- BaB2SnO6 [R-3], V substituting for Sn, 1 in 4: r²SCAN cell length a 5.042 Å, c-axis lattice parameter 17.29 Å, mean distance between the dopant and its 6 nearest neighbours 1.942 Å, atomic volume change ΔΩ/Ω_0 -1.889 %
- Mn2CoAl [F-43m]: r²SCAN (remark: doubtful: the run may have ended in a false, metastable or unconverged electronic or spin state) cell length a 5.906 Å [experiment: a = 5.798 Å (polycrystal, powder X-ray diffraction)]
- ScNi2In [Fm-3m]: r²SCAN cell length a 6.222 Å
- CaTa26C27 [Fm-3m, No. 225]: r²SCAN cell length a 13.42 Å
- MgSe2 [Pnnm, No. 58]: r²SCAN cell length a 5.251 Å, lattice parameter b 6.489 Å, c-axis lattice parameter 4.089 Å
- VTaMo2O10 [P4mm, No. 99], Nb_Mo, 1 in 4: r²SCAN cell length a 6.903 Å, c-axis lattice parameter 4.001 Å, mean distance between the dopant and its 4 nearest neighbours 1.843 Å, atomic volume change ΔΩ/Ω_0 0.847 %
- Pb4CdSTe4 [C2/m, No. 12]: r²SCAN cell length a 7.757 Å, lattice parameter b 4.479 Å, c-axis lattice parameter 18.42 Å
- 6H-SiC, Ge_C (site 1 of 3), 16.7% Ge: r²SCAN cell length a 3.104 Å, c-axis lattice parameter 16.52 Å, mean distance between the dopant and its 4 nearest neighbours 2.395 Å, atomic volume change ΔΩ/Ω_0 11.19 %